Formula; Space group; System; Functional; Remark; Result; observed
B3P2Sb; P-4m2; -; r2SCAN; -; formation energy -0.09 eV/atom; -
YRh; P63/mmc; -; MACE-MPA-0 (machine-learned potential); -; frequency of the lowest Γ-point optical mode (negative values denote imaginary frequencies) 105.7 cm^-1; -
ordered CuAlSe0.5S1.5; C2; -; HSE06; -; computed energy band gap 2.86 eV; -
Cu4In3GaO8; P-3m1; -; HSE06; -; computed energy band gap 1.73 eV; -
Pt3Zn2Sb; P-3m1; -; r2SCAN; -; "crystallographic density D_x 14.17 g cm⁻³; mean NN distance 2.635 Å; cell parameter a 4.233 Å; lattice constant c 6.327 Å; average distance from the Pt site to its first coordination shell 2.974 Å"; -
CoAlSi; P21/m; -; MS-B86bl; doubtful: it includes the strain energy of another functional's geometry; formation energy -0.40 eV/atom; -
Li4AgCl5; R-3m; -; r2SCAN+D3(BJ)-ATM; -; hole effective mass (harmonic mean over directions) 2.812 m₀; -
alpha-carbon monoxide; P213; -; HSE06+D3; -; "crystallographic density D_x 1.056 g cm⁻³; mean NN distance 1.131 Å; min. O–1NN distance 1.131 Å; maximum first-shell bond length around oxygen 1.131 Å"; density 1.05 g/cm³ (solid, corrected to 0 K)
AgCd2AlTe4; I-42m; +3% (001) biaxial strain, out-of-plane dimension fixed; r2SCAN; -; computed lowest direct band-gap energy E_dir 1.163 eV; -
CoNi3; R-3m; -; LDA; -; magnetic moment 0.84 μB/atom; CoNi3 (alloy, Fm-3m): saturation moment per atom 0.9625 μB (magnetic induction)
Mg3Co4Si4; I-43m; -; MACE-MPA-0 (machine-learned potential); -; "polycrystalline longitudinal sound velocity 6.303 km/s; shear sound speed (polycrystalline) 2.875 km/s; Debye temperature from elastic constants 392.0 K"; -
ordered Ga0.5Al0.5N; P-4m2; at 5 GPa; SG4; -; volume per atom 10.6 Å³/atom; -